formula  space group  method  remark  result  experiment
hexagonal BaGa2O4 (barium gallate)  #173  HSE06  -  calculated smallest direct gap 4.87 eV; density 5.12 g cm⁻³; signed distance to the hull of all other phases (positive above) -12 meV atom⁻¹  -
tetragonal ordered Cd0.2Zn0.8S  #82  HSE06  -  calculated smallest direct gap 3.04 eV  Cd0.2Zn0.8S (alloy, F-43m): band gap = 3.25 eV (film, 190 nm, optical absorption)
Ag3AsO4  P-43n  HSE06  -  calculated smallest direct gap 1.39 eV  optical gap = 1.55 eV (from a Tauc plot for direct transitions, at an unstated temperature, by diffuse reflectance, on a powder)
trigonal ordered Sn0.75Si0.25O2  #154  HSE06  -  calculated smallest direct gap 3.90 eV  -
Ag3In2GaSe6  C2  HSE06  -  calculated smallest direct gap 1.09 eV; density 5.58 g cm⁻³; signed distance to the hull of all other phases (positive above) 2 meV atom⁻¹  -
monoclinic Cd2Si2AsP3  #5  HSE06  -  calculated smallest direct gap 1.88 eV  -
rhombohedral ScInO3  #148  HSE06  -  calculated smallest direct gap 5.13 eV; density 5.68 g cm⁻³; signed distance to the hull of all other phases (positive above) 39 meV atom⁻¹  -
tetragonal Cu2BeGeS4  #82  HSE06  -  calculated smallest direct gap 2.46 eV; calculated E_g (with SOC) 2.35 eV; density 4.03 g cm⁻³; signed distance to the hull of all other phases (positive above) -13 meV atom⁻¹  -
CdZnTe2  I-42d  HSE06  -  calculated smallest direct gap 1.78 eV; density 5.62 g cm⁻³; signed distance to the hull of all other phases (positive above) 5 meV atom⁻¹  -
trigonal Bi4MgTe7  #164  HSEsol  -  calculated smallest direct gap 0.86 eV; density 7.47 g cm⁻³; signed distance to the hull of all other phases (positive above) 5 meV atom⁻¹  -
tetragonal AgZn2GaS4  #121  HSE06  -  calculated smallest direct gap 2.72 eV  -
triclinic LaBi7Ti6O24  #1  HSE06  -  calculated smallest direct gap 4.13 eV; calculated E_g (with SOC) 3.45 eV; density 7.68 g cm⁻³; signed distance to the hull of all other phases (positive above) 1 meV atom⁻¹  -
InSiTe3  R-3  HSE06+D3  -  calculated smallest direct gap 1.28 eV; density 6.03 g cm⁻³; signed distance to the hull of all other phases (positive above) -60 meV atom⁻¹  -
orthorhombic Cu2ZnSiSe4 (copper zinc silicon selenide)  #31  HSE06+D3  -  calculated smallest direct gap 1.86 eV; density 5.42 g cm⁻³; signed distance to the hull of all other phases (positive above) -13 meV atom⁻¹  smallest direct gap = 2.35 eV (wurtz-stannite, 300 K), density = 5.25 g/cm³
tetragonal KTbTe4  #125  HSE06  4f levels left out  calculated smallest direct gap 1.59 eV  -
rhombohedral PbSnTe2  #166  HSE06  -  calculated smallest direct gap 0.72 eV; calculated E_g (with SOC) 0.13 eV  -